Simulation summary

Ta2Sr2O7 in Cmcm was studied in r2SCAN meta-GGA, where its density equals 6.99 g/cm^3, its formation energy with respect to competing phases equals -11 meV per atom and its cohesive energy (E_coh) equals 6.88 eV per atom.
Within r2SCAN meta-GGA, Nb3Si(210) surface in I-4 (remark: perhaps lowered by a distortion) is found to have a specific surface energy of 2.32 J/m^2.
ordered Mg0.8Cd0.2Se(110) surface in Cmc21 was studied in r²SCAN+rVV10, where its specific surface energy equals 0.57 J/m^2.
The (110) surface of CuInAl4S8 in F-43m was studied in r2SCAN meta-GGA, where its specific surface energy equals 0.56 J/m^2.
Within r2SCAN meta-GGA, Rh2YGe2 in I4/mmm is found to have a surface energy for the energetically favored orientation and termination of 1.21 J/m^2 and a work function Φ for the most stable facet and termination of 4.52 eV.
TaKB2O6(010) surface in Pmn21 was studied in r2SCAN meta-GGA, where its H2O adsorption energy (ΔE_ads) at a cationic metal or metalloid center equals -0.77 eV, its NH3 adsorption energy (ΔE_ads) at a cationic metal or metalloid center equals -0.59 eV and its E_ads(H2O) − E_ads(NH3) on a metal or metalloid ion equals -0.19 eV.
Fe2Co2Al in R-3m was studied in r2SCAN meta-GGA, where its max. atomic moment equals 2.93 μB, its magnetic polarization J equals 1.61 T, its spin polarization ratio at the Fermi energy (absolute value) equals 2 % and its energy of the lowest non-ferromagnetic order relative to the ferromagnetic state equals 114 meV per magnetic atom.
Within HSE06+D3, alpha-GeSe in Pnma is found to have a calculated minimum direct band gap of 1.41 eV, a bandgap calculated with spin–orbit coupling (SOC) of 1.35 eV, a density of 5.42 g/cm^3 and a formation energy with respect to competing phases of -42 meV per atom. Measurements on GeSe (Pnma) find a smallest direct gap of 1.15 eV (single crystal, room-temperature absorption), a band gap of 1.08 eV (powder, optical reflectance) and a density of 5.52 g/cm³ (orthorhombic).